Calculated properties

tetragonal Si<sub>2</sub>N [P4<sub>2</sub>/mnm] by r2SCAN => volume 23 Å³/atom
bcc Rb by PET-OMAD-S (machine-learned potential) => volume 84 Å³/atom; vs experimental value: volume = 88.37 Å³/atom (77 K, diffraction)
trigonal SiC [P3m1] by PBE => volume 11 Å³/atom; vs experimental value: SiC (24-layer polytype, R3m): volume = 10.37 Å³/atom (diffraction)
diamond cubic Si [Fd-3m], at 6 GPa by SCC-DFTB (tight binding) => volume 19 Å³/atom; vs experimental value: Si (Fd-3m) at ambient pressure: volume = 20.02 Å³/atom (300 K, diffraction)